Simulation summary

Calculations on intermetallic AgIn2Ga [Cm, #8] (keeping the AgIn2Sn lattice) with BEEF-vdW yield a density of states within about 0.2 eV of the Fermi energy of 0.447 states/eV per atom and a mean magnitude of the group velocity on the Fermi surface of 9.009 10⁵ m/s.
With HSE06 hybrid DFT, we obtain for Al3Ga2Sb2As3 [Cm] (+1% biaxial strain in the (001) plane) a calculated direct band gap of 1.680 eV, a strain energy of 1.946 meV/atom and an average of the two in-plane principal stresses (tension taken as positive) of 1.222 GPa.
Calculations on A15 Nb3Bi with r2SCAN meta-GGA yield a density ρ of 10.56 g cm⁻³, a ⟨dNN⟩ of 2.755 Å, a lattice parameter along the a axis of 5.352 Å and an average nearest-neighbor distance around Bi (CN = 12) of 2.992 Å. Experimentally, it has a = 5.32 Å (powder).
Calculations on 3R-MoS2 [R3m, #160] (-1.6% (0001) biaxial strain) with r2SCAN+D3(BJ) yield an average volume per atom of 17.4 Å3/atom. As measured, unstrained MoS2 (R3m) has a volume of 17.73 Å³/atom (diffraction).
With GGA-PBEsol, we obtain for LaRuC2 [Amm2] (on the lattice of LaCoC2) a ⟨dNN⟩ of 1.840 Å and an average nearest-neighbor distance at the 4-coordinate Ru site of 1.974 Å.
Calculations on intermetallic SrNi2Al [R-3m, #166] with GGA-PBEsol yield a calculated band-gap energy of 0.00 eV.
With GGA-PBEsol, we obtain for Zr5TiSi4 (zirconium titanium silicide) [P4/m, #83] an incompressibility of 144 GPa.
With OFR2, we obtain for Ti2Se3 [R-3c] (+0.5% biaxial strain in the (0001) plane) a density of states within about 0.2 eV of the Fermi energy of 0.708 states/eV per atom, a strain energy of 0.221 meV/atom and an average of the two in-plane principal stresses (tension taken as positive) of 0.564 GPa.
With r2SCAN+rVV10, we obtain for Mg4 O1 Se3 [P-43m, #215] a calculated band-gap energy of 1.53 eV.
Calculations on Cd8 Se1 Te7 [P-42m, #111] with Stillinger-Weber (force field) (remark: without LO-TO splitting) yield a maximum zone-center phonon frequency (no LO-TO splitting) of 226 cm⁻¹.
With r2SCAN meta-GGA, we obtain for beta-cristobalite SiO2 [I-42d, #122] an average volume per atom of 15.0 Å3/atom. Experimentally, SiO2 (P3221) has a volume of 12.56 Å³/atom (diffraction).
Calculations on half-Heusler TiPtGe [F-43m, #216] (+1.5% (110) biaxial strain) with r2SCAN meta-GGA yield a density ρ of 9.787 g cm⁻³, a ⟨dNN⟩ of 2.578 Å, a shortest bond length from Ge to its first coordination sphere of 2.580 Å, a first-shell Ge bond distance (max.) of 2.603 Å and an ε⊥ (normal to the (110) plane) of -1.292 %.